Calculated properties

ordered In0.5Ga0.5P0.5As0.5 in Cm, (010) surface plane, 8.1 Å film by HSE06@PBE -> computed energy gap 1.76 eV
ordered GaP0.5As0.5 in P3m1, (11-20) surface plane, 5.9 Å film by HSE06@PBE -> computed energy gap 1.51 eV; vs lab value: bulk GaP0.5As0.5 (alloy, F-43m): band gap 2.0 eV (300 K)
Cs2TiCl6 in Fm-3m, (111) surface, 11.8 Å film by HSE -> computed energy gap 3.73 eV; vs lab value: Cs2TiCl6 (Fm-3m): optical gap 2.54 eV (film, optical absorption onset)
Li2FeNiO4 in I-4m2 by PW91 -> computed energy gap 0.00 eV
Cd3SeTe2 in Imm2, (100) surface, 6.8 Å film by HSE06@PBE -> computed energy gap 2.24 eV
GaAlO3 in R-3, (11-20) surface plane, 4.9 Å film by HSE06@PBE -> computed energy gap 3.61 eV; vs lab value: GaAlO3 (alloy, R-3c): band gap 6.45 eV (film, XPS energy-loss onset)
rock-salt sodium bromide by GW (G₀W₀@PBE) -> computed energy gap 6.77 eV; vs lab value: band gap 7.1 eV
Mn3Fe3GaP in P-4m2 by GGA-PBEsol -> computed energy gap 0.00 eV